We ran HSE06 on Sn_Bi in a sheet of SiBiTe3 (25% Sn) and found that its computed largest Eg near the Fermi energy is 1.192 eV and its computed ε(lowest unoccupied) − ε(highest occupied) is 0.000 eV.
We ran r2SCAN+D4+SOC on InAgSSe in I212121 and found that its computed largest Eg near the Fermi energy is 0.624 eV and its computed ε(lowest unoccupied) − ε(highest occupied) is 0.624 eV.
When a neutral Cl vacancy in Cs2PtCl2Br2 in Pmm2 (28-atom cell) is calculated with r²SCAN, the computed largest Eg near the Fermi energy is 1.348 eV and the computed ε(lowest unoccupied) − ε(highest occupied) is 1.348 eV.
We ran RS-DDH on a neutral La vacancy (site 1 of 2) in SrLa2ZrO6 in R3 (70-atom cell) (remark: doubtful) and found that its computed largest Eg near the Fermi energy is 3.202 eV.
When Si_Sn in 2H-tin(IV) sulfide in P-3m1 (16.7% Si) is calculated with vdW-DF2, the computed largest Eg near the Fermi energy is 1.171 eV and the computed ε(lowest unoccupied) − ε(highest occupied) is 1.171 eV. Experimentally, SnS2 (P-3m1) has a band gap of 2.2 eV (n-type).
When Ge_Zn in chalcopyrite zinc silicon arsenide in I-42d (1 in 10) is calculated with RS-DDH, the computed largest Eg near the Fermi energy is 0.779 eV and the computed ε(lowest unoccupied) − ε(highest occupied) is 0.472 eV. Measurements on undoped ZnSiAs2 (chalcopyrite, I-42d) find a band gap of 1.7 eV (300 K, direct).
When neutral N_i in ordered Sc0.125In0.75Ga0.125N in C2/m (32-atom cell) is calculated with HSE06, the computed largest Eg near the Fermi energy is 1.103 eV, the computed ε(lowest unoccupied) − ε(highest occupied) is 1.103 eV, the net spin magnetization integrated over the cell is 1 Bohr magnetons and the highest spin magnetic moment among all atomic sites is 0.229 Bohr magnetons.
When an isolated sheet of NbInO3 is calculated with HISS, the computed largest Eg near the Fermi energy is 3.561 eV and the computed ε(lowest unoccupied) − ε(highest occupied) is 3.561 eV.
When ordered CdS0.125Se0.875 in P3m1 is calculated with LDA, the computed largest Eg near the Fermi energy is 0.337 eV and the computed ε(lowest unoccupied) − ε(highest occupied) is 0.337 eV.
When CdNa2Br4 in Cmmm is calculated with HSE06, the computed largest Eg near the Fermi energy is 4.370 eV and the computed ε(lowest unoccupied) − ε(highest occupied) is 4.370 eV.
When a neutral P vacancy (site 3 of 4) in In2AlP2As in Cm (36-atom cell) is calculated with PBEsol, the computed largest Eg near the Fermi energy is 0.377 eV and the computed ε(lowest unoccupied) − ε(highest occupied) is 0.000 eV.
We ran r²SCAN on Hf substituting for Sc in Sc2In2AlN5 in R-3m (1 in 8) and found that its computed largest Eg near the Fermi energy is 1.794 eV and its computed ε(lowest unoccupied) − ε(highest occupied) is 0.000 eV.
We ran LDA on Ga_Ta in B-tantala (25% Ga) (remark: doubtful) and found that its computed largest Eg near the Fermi energy is 2.470 eV. Experiment gives undoped Ta2O5 (phase not stated) a band gap of 3.9 eV.
When Pb4S3Se in P2/m is calculated with SCAN+rVV10, the computed largest Eg near the Fermi energy is 0.504 eV and the computed ε(lowest unoccupied) − ε(highest occupied) is 0.504 eV.
When Sn_In (next to 1 In and 3 S) in ordered In0.75Ga0.25Se0.25S0.75 in Pm (1 in 12) is calculated with r2SCAN+rVV10 (remark: doubtful: the cells may be in different spin or electronic states, so their differences needn't come from the stated change), the computed largest Eg near the Fermi energy is 0.945 eV and the computed ε(lowest unoccupied) − ε(highest occupied) is 0.000 eV.
We ran mTASK on Ta substituting for Ti (site 2 of 2) in TiSi3C4 in P3m1 (12.5% Ta) and found that its computed largest Eg near the Fermi energy is 0.854 eV and its computed ε(lowest unoccupied) − ε(highest occupied) is 0.000 eV.
When Al_Ga (site 1 of 2) in Ga3Sc2YN6 in C2/m (1 in 9) is calculated with SCAN0, the computed largest Eg near the Fermi energy is 3.580 eV and the computed ε(lowest unoccupied) − ε(highest occupied) is 3.580 eV.
When an isolated sheet of Mo4TiS8Se2 is calculated with GFN1-xTB (tight binding), the computed largest Eg near the Fermi energy is 0.351 eV and the computed ε(lowest unoccupied) − ε(highest occupied) is 0.017 eV.
When GeSi2 in P-3m1 is calculated with LAK, the computed largest Eg near the Fermi energy is 0.714 eV and the computed ε(lowest unoccupied) − ε(highest occupied) is 0.714 eV.
We ran HSE06 on Fe2Cs4O5 in C2/c (remark: not the ground state) and found that its computed largest Eg near the Fermi energy is 2.852 eV, its computed ε(lowest unoccupied) − ε(highest occupied) is 2.852 eV and its highest spin magnetic moment among all atomic sites is 3.862 Bohr magnetons.
When O substituting for F in CsHF in C2/m (1 in 8) is calculated with PBEsol+D3, the computed largest Eg near the Fermi energy is 4.370 eV and the computed ε(lowest unoccupied) − ε(highest occupied) is 0.071 eV.
When Cu_Si in zinc blende Si0.5Ge0.5 (1 in 27) is calculated with r2SCAN+rVV10, the computed largest Eg near the Fermi energy is 0.242 eV and the computed ε(lowest unoccupied) − ε(highest occupied) is 0.000 eV. In the lab, Si0.5Ge0.5 (alloy, amorphous) shows an optical gap of 1.43 eV (film, hydrogenated a-Si,Ge:H, about 50 at.% Ge, magnetron sputtered, Tauc plot).
When Ge_O (site 2 of 5) in β-magnesium molybdate (1 in 32) is calculated with HLE16, the computed largest Eg near the Fermi energy is 1.392 eV and the computed ε(lowest unoccupied) − ε(highest occupied) is 0.380 eV. When MgMoO4 (C2/m) is measured, the optical gap is 4.97 eV (the energy at which the edge's Urbach tails converge, from 100 to 500 K, by optical absorption, on a single crystal).
We ran HSE06 on F_O (next to 2 Cd, 1 Ga and 1 In) in GaInCdO4 in Cm (1 in 16) and found that its computed largest Eg near the Fermi energy is 1.506 eV and its computed ε(lowest unoccupied) − ε(highest occupied) is 0.000 eV.